DFT results

Calculations on EuMg₂Au intermetallic in Cmcm with DFT-PBEsol yield a cell volume per atom of 23.8 Å^3/atom. With PET-OMat-S (machine-learned potential), we obtain for GaAl3N4 in R-3m (-1.5% uniaxial strain along [1-100]) a cell volume per atom of 8.7 Å^3/atom. Calculations on ZrAu in P4/nmm with MACE-MPA-0 (machine-learned potential) yield a cell volume per atom of 19.9 Å^3/atom. Calculations on AgLaYAl in F-43m with MS1 yield a cell volume per atom of 26.2 Å^3/atom. With hybrid DFT (HSE06), we obtain for magnesium cadmium oxide (Mg₂CdO₃) in P3̄m1 a cell volume per atom of 10.6 Å^3/atom. In the lab, InSb (F-43m) shows a volume of 33.98 Å³/atom (diffraction). Calculations on indium antimonide (InSb) in R3̄m with hybrid DFT (HSE06) yield a cell volume per atom of 27.9 Å^3/atom. Calculations on V₂Cr₃ intermetallic in I4/mmm with DFT (LDA) yield a cell volume per atom of 11.4 Å^3/atom. Calculations on In₂BNSb₂ in Cm with DFT-PBEsol yield a cell volume per atom of 21.6 Å^3/atom. Calculations on Ti₆Nb₃NiPd₂ intermetallic in Cmmm with DFT (r2SCAN) yield a cell volume per atom of 16.1 Å^3/atom. Calculations on Sn₃SiGe₄ in Amm2 (-0.5% isotropic strain within the (100) plane) with MACE-MPA-0 (machine-learned potential) yield a cell volume per atom of 27.1 Å^3/atom. Calculations on In₄NAs₂Sb in I4̄2m (P = 0.5 GPa) with PET-OMAD-S+D3(BJ) (machine-learned potential) yield a cell volume per atom of 24.7 Å^3/atom. With hybrid DFT (HSE06), we obtain for MgCd₂S₂Se in Imm2 a cell volume per atom of 25.7 Å^3/atom. Calculations on titanium niobium aluminum carbide (Ti₂NbAlC₂) in P3m1 with DFT-PBEsol yield a cell volume per atom of 12.7 Å^3/atom. With DFT (LDA), we obtain for MgZnZr₂Rh₂ intermetallic in Imma a cell volume per atom of 16.2 Å^3/atom. Calculations on cesium tin mercury iodide (Cs₂SnHgI₆) in R3̄ with DFT (r2SCAN) yield a cell volume per atom of 45.3 Å^3/atom. With DFT-PBEsol, we obtain for BaCaF2 in R-3m (-0.8% uniaxial strain along [11-20]) a cell volume per atom of 25.5 Å^3/atom. Calculations on HfZr2Cu in P4/mmm (-0.8% biaxial strain in the (001) plane) with hybrid DFT (HSE06) yield a cell volume per atom of 20.1 Å^3/atom. When BeSiN2 (Pna21) at ambient pressure is measured, the volume is 8.36 Å³/atom (diffraction). Calculations on orthorhombic BeSiN₂ in Pna2₁ (P = 2.5 GPa) with DFT (r2SCAN) yield a cell volume per atom of 8.2 Å^3/atom. Calculations on NbCo3Al2 in P4/mmm with DFT-PBEsol yield a cell volume per atom of 12.0 Å^3/atom. With optB88-vdW, we obtain for HfZrGe₂O₈ in Cm (P = 10 GPa) a cell volume per atom of 11.9 Å^3/atom. Calculations on Na₂Ag₂Br₃I in C2 with DFT (r2SCAN) yield a cell volume per atom of 34.1 Å^3/atom. With TM, we obtain for TiZr₂Al intermetallic in I4/mmm a cell volume per atom of 19.4 Å^3/atom. Calculations on Y₂GeC in R3̄m with PET-OMat-S (machine-learned potential) yield a cell volume per atom of 20.8 Å^3/atom. With DFT (LDA), we obtain for copper hafnium phosphide (Cu₂HfP₂) in P3̄m1 a cell volume per atom of 14.4 Å^3/atom.